r2SCAN run on FeCoPdNi in Pmmm, No. 47 finished: magnetization M = 1.53 μ_B/atom [observed: Fe0.25Co0.25Ni0.25Pd0.25 (alloy, Fm-3m): saturation moment per atom = 1.478 μB (magnetization isotherm at 50 K)]